WTaSe2Te2 (#156) was studied in MACE-MPA-0 (machine-learned potential) (remark: doubtful: it includes the strain energy of another functional's geometry), where its formation energy equals -0.43 eV per atom.
Within AM05, cubic TiSrO3 (-1.5% uniaxial strain along [001]) is found to have an energy relative to the unstrained cell of 2.593 meV/atom and a uniaxial stress, positive in tension of -4.778 GPa.
high cristobalite (SiO2) (at 3 GPa) was studied in PBEsol, where its volume equals 16.8 Å³ per atom. Experimentally, SiO2 (Fd-3m) at ambient pressure has a volume of 15.04 Å³/atom (diffraction).
PbSiGe2 (#156) was studied in PET-MAD-S 1.6 (machine-learned potential), where its shear modulus (Hill average) equals 27.93 GPa, its Young's modulus (Hill average) equals 71.81 GPa, its elastic constant C11 equals 93.84 GPa, its elastic constant C12 equals 34.84 GPa, its elastic constant C13 equals 34.29 GPa and its elastic constant C33 equals 108.7 GPa.
Within PBEsol, Mn2La2O3Se2 (#139) (-3% uniaxial strain along [100], other dimensions held) is found to have a magnetic moment of 0.00 μB per atom.
Within GFN1-xTB (tight binding), SiC (#187) is found to have a density of states within about 0.2 eV of the Fermi level of 0.404 states/eV per atom, a mean Fermi velocity of 5.699 10⁵ m/s and an energy relative to the R3m structure of 1361 meV/atom.
WSiC2 (#156) (+1% uniaxial strain along [11-20]) was studied in PBEsol, where its volume equals 11.5 Å³ per atom.
Within PBEsol, MgGeN2 (#156) (-0.75% biaxial strain in the (0001) plane) is found to have a volume of 11.9 Å³ per atom.